- Sc2Pt3Al (space group R-3m): rMS-RPBEl mean atomic volume 17 A^3/atom
- Sc2CoPd (space group P4/mmm): GGA-PBEsol mean atomic volume 16 A^3/atom
- Pd2Ni4ZnCd5 (space group I4/mmm): GGA-PBEsol mean atomic volume 15 A^3/atom
- Ge4Si3C (space group P3m1): HSE mean atomic volume 19 A^3/atom
- SeO3 (space group P21/c): HSE06+D3(BJ) mean atomic volume 15 A^3/atom [observed: SeO3 (P-421c): volume = 15.32 Å³/atom (diffraction)]
- Ga2Al3N3P2 (space group R3m), at a pressure of 2.5 GPa: r2SCAN+SOC mean atomic volume 14 A^3/atom
- Y2Ga3Al3 (space group Pmmm): HSE mean atomic volume 19 A^3/atom
- In4NP3 (space group Amm2): HSE mean atomic volume 23 A^3/atom
- Rb2MnCl5Br (space group I4mm): GGA-PBEsol mean atomic volume 27 A^3/atom
- PbAl2Si2O8 (space group P-3): MS0 mean atomic volume 14 A^3/atom
- YNbO4 (space group P2/c): GGA-PBEsol mean atomic volume 12 A^3/atom [observed: YNbO4 (C2/c): volume = 12.22 Å³/atom (diffraction)]
- CoNi5 (space group P2/m): MEAM (force field) mean atomic volume 11 A^3/atom
- Mg6IrRh2Cu3 (space group C2/m), at a pressure of 12 GPa: HSE mean atomic volume 14 A^3/atom
- Cu3AsSe3S (space group R3m): r²SCAN mean atomic volume 21 A^3/atom
- Li3Nb2BiO9 (space group P-3m1): optB88-vdW mean atomic volume 13 A^3/atom
- La3GaO (space group Pm-3m): DFT-LDA mean atomic volume 23 A^3/atom
- CdSiP2 (space group I-42d), biaxial ε∥ = +1%, (100) plane: GGA-PBEsol mean atomic volume 21 A^3/atom
- YAuS2 (space group P2/m): GGA-PBEsol mean atomic volume 22 A^3/atom
- ZrAu2Al (space group Immm): r²SCAN mean atomic volume 18 A^3/atom
- h-BN: rev-vdW-DF2 mean atomic volume 9 A^3/atom [observed: volume = 9.04 Å³/atom (diffraction)]
- HgMg3Se4 (space group P-43m): optB86b-vdW mean atomic volume 27 A^3/atom
- Ti6N (space group P-31m), biaxial ε∥ = +1.5%, (0001) plane: MS-PBEl mean atomic volume 16 A^3/atom
- LaZrAs2 (space group R-3m): optB88-vdW mean atomic volume 24 A^3/atom
- BaMgAg2In (space group I-4m2): HISS mean atomic volume 27 A^3/atom
- TiFe2Si (space group Fm-3m): BEEF-vdW mean atomic volume 12 A^3/atom
- Y2PtCu (space group Amm2): r²SCAN mean atomic volume 22 A^3/atom
- AlB2AsPSb (space group Cm): HSE mean atomic volume 17 A^3/atom
- Sr4As2HBr (space group R-3m): rSCAN mean atomic volume 30 A^3/atom
- Pt2AgGa (space group I4/mmm): r2SCAN-L mean atomic volume 16 A^3/atom
- Ag2SnGeBr6 (space group R3), under uniaxial strain of -4.5% in the [0001] direction: r2SCAN+SOC mean atomic volume 32 A^3/atom
- HfTaNbIr (space group F-43m): DFT-LDA mean atomic volume 16 A^3/atom
- Cs2CaCl2I2 (space group I4/mmm): r2SCAN+D3(BJ) mean atomic volume 40 A^3/atom